Simulation summary

In experiments on Sb (Pm-3m), a = 3.16 Å (diffraction). In experiments on Sb (R-3m), the density is 6.69 g/cm³ (300 K). Within GGA-PBE, elemental antimony in Pm$\bar{3}$m, cubic is found to have a lattice constant a of 3.107 Å, a volumetric mass density of 6.741 g/cm3, an average nearest-neighbor distance ⟨d$_{NN}$⟩ of 3.107 Å, a shortest center-to-vertex distance in the Sb coordination polyhedron of 3.107 Å and a longest Sb bond length in the first coordination shell of 3.107 Å.
Within GGA-PBEsol, Fe$_{3}$Co$_{3}$Ga$_{2}$C in P4mm, tetragonal (at a pressure of 6 GPa) is found to have a density of states N(E) averaged over approximately E$_{F}$ ± 0.2 eV of 0.736 states/eV per atom, a DOS spin polarization near E$_{F}$ of -65.16 % and a largest single-site spin moment (m$_{max}$) of 2.346 μB.
Within MACE-MPA-0+D3(BJ) (machine-learned potential), MgSn$_{3}$O$_{4}$ in P4mm, tetragonal (remark: doubtful: the cell is unstable against strain in DFT) is found to have a compression modulus of 48 GPa.
Experiment gives unstrained PbTiO3 (P4mm) an electronic permittivity of 7 (300 K) and a refractive index of 2.668 (ceramic, at 633 nm). tetragonal lead titanium oxide in P4mm, tetragonal (biaxially strained by -2.4% in the (100) plane) was studied in GGA-PBE, where its lowest zone-centre optic mode frequency (negative when imaginary) equals 95.97 cm^-1, its relative permittivity ε$_{r}$ (electronic contribution, averaged over directions) equals 6.354 and its mean long-wavelength refractive index equals 2.521.
Within GGA-PBEsol, GeSiS2Se2 in C2 (+1% uniaxial strain along [001]) is found to have a CBM effective mass of 0.56 m_e.
NbMo in Cmmm, orthorhombic (+2.25% shear, axes [010] and [100]) was studied in GGA-PBE, where its lowest zone-centre optic mode frequency (negative when imaginary) equals 189.8 cm^-1.
Within GGA-PBE, GaAlSb$_{2}$ in Pmc2$_{1}$, orthorhombic (remark: without LO-TO splitting) is found to have a highest phonon wavenumber at q = 0 (without LO–TO splitting) of 309 cm^-1.
Sr2SnFeO6 in Fm-3m was studied in r²SCAN, where its theoretical bandgap energy equals 0.00 eV.